DFT results

According to DFT (LDA), Rb$_2$WCl$_6$ (space group Fm$\bar{3}$m, #225) (on the lattice of Cs2WCl6) has an average DOS within approximately ±0.2 eV of the Fermi level of 1.247 states/eV per atom.
At the DFT-PBE level, VNi$_{15}$Al$_4$ (space group P4/mmm, #123) shows a lattice constant a of 3.556 Å and a c of 17.74 Å.
At the DFT-HSE06 level, NbP (space group I4$_1$md, #109) (remark: doubtful: the step to a band edge, which was taken from another method's bands, may not hold here) shows a theoretical band-gap energy of 0.00 eV. In the lab, NbP (I41md) shows a band gap of 0 eV (non-centrosymmetric tetragonal, metallic, no gap).
According to DFT-PBEsol, AlGa$_3$N$_2$P$_2$ (space group P3m1, #156) (+2.4% biaxial strain in the (0001) plane) has a theoretical band-gap energy of 0.00 eV.
According to rSCAN, ZrTiO$_4$ (space group P$\bar{4}$m2, #115) (at 5 GPa) has a V/N of 10.3 Å3/atom.
At the DFT-PBEsol level, Ga$_2$AsBi (space group R3m, #160) shows a crystal density of 6.463 g cm⁻³, an average nearest-neighbor distance ⟨d$_{NN}$⟩ of 2.538 Å, a lattice constant a of 4.242 Å, a c of 20.93 Å and a minimum Bi–neighbor distance d$_{min}$ of 2.665 Å.
At the DFT-PBE level, BiTaO$_4$ (space group P$\bar{4}$m2, #115) shows a V/N of 12.8 Å3/atom. In experiments on BiTaO4 (Pnna), the volume is 13.72 Å³/atom (diffraction).
At the PET-OMat-S (machine-learned potential) level, CaB$_2$PtO$_6$ (space group R$\bar{3}$, #148) shows a B$_0$ of 120 GPa.
At the LAK level, VWO5 (space group I4mm) shows an average DOS within approximately ±0.2 eV of the Fermi level of 0.321 states/eV per atom.
According to PET-OMAD-S (machine-learned potential), InAlN$_2$ (space group R$\bar{3}$m, #166) has a ΔH$_f$ of -0.49 eV/atom.
According to RPBE, Fe$_2$CoPd (space group P4/mmm, #123) has an average DOS within approximately ±0.2 eV of the Fermi level of 0.618 states/eV per atom, a mean Fermi velocity ⟨v$_F$⟩ of 3.725 10⁵ m/s, a spin polarization P close to the Fermi level of -56.30 % and a maximum atom-resolved spin moment of 3.006 μ_B.
At the DFT-PBE level, SnGeSiS$_6$ (space group Cc, #9) (at 3 GPa) shows a V/N of 22.8 Å3/atom.